- CuAgN (Cmce, #64): PBEsol crystallographic density Dx 7.778 g/cm³, mean nearest-neighbour distance 1.944 Å, unit cell dimension a 8.521 Å, lattice parameter b 7.197 Å, cell length c 5.164 Å, d_min(Ag–any atom) 2.142 Å
- nickel (Fm3̄m, #225): WC volume per atom 10.5 Å³/atom [experiment: volume = 10.94 Å³/atom (diffraction)]
- Ni₃RuGe₄ (Pm, #6), +3.6% uniaxial strain along [001]: PBEsol average DOS within approximately ±0.2 eV of the Fermi level 0.289 states/eV per atom, E(ε) − E(0) 8.372 meV atom⁻¹, uniaxial tensile stress (negative in compression) 5.594 GPa
- rock salt vanadium carbide (Fm3̄m, #225), +1.6% biaxial strain in the (001) plane: PBE average DOS within approximately ±0.2 eV of the Fermi level 0.597 states/eV per atom, mean Fermi velocity ⟨vF⟩ 4.459 10⁵ m/s, E(ε) − E(0) 9.980 meV atom⁻¹, mean in-plane stress σ∥ (positive = tensile) 10.39 GPa
- ZrTiCo2As2 (P-4m2): PET-OMat-S+D3(BJ) (machine-learned potential) elastic constant C44 88.27 GPa, νH 0.257, longitudinal wave velocity of the polycrystalline aggregate 6.180 km/s, speed of sound (shear waves, polycrystal) 3.533 km/s, Debye temperature derived from elastic moduli 472.8 K
- Al₂CoRu (P4/mmm, #123): PBEsol unit cell dimension a 2.911 Å, cell length c 5.802 Å, crystallographic density Dx 7.229 g/cm³, mean nearest-neighbour distance 2.504 Å, smallest first-neighbour distance of aluminum 2.490 Å, largest Al–ligand distance in the first coordination shell 3.000 Å
- BaPbZr2O6 (Amm2), at 12 GPa: SCAN electron effective mass 0.92 m_e
- ordered Zr₀.₂₅Ti₀.₇₅Si₀.₇₅Ge₀.₂₅ (Pm, #6), +0.75% biaxial strain in the (010) plane: PBEsol unit cell dimension a 5.116 Å, lattice parameter b 3.664 Å, cell length c 6.689 Å, crystallographic density Dx 5.188 g/cm³, mean nearest-neighbour distance 2.528 Å, smallest first-neighbour distance of silicon 2.405 Å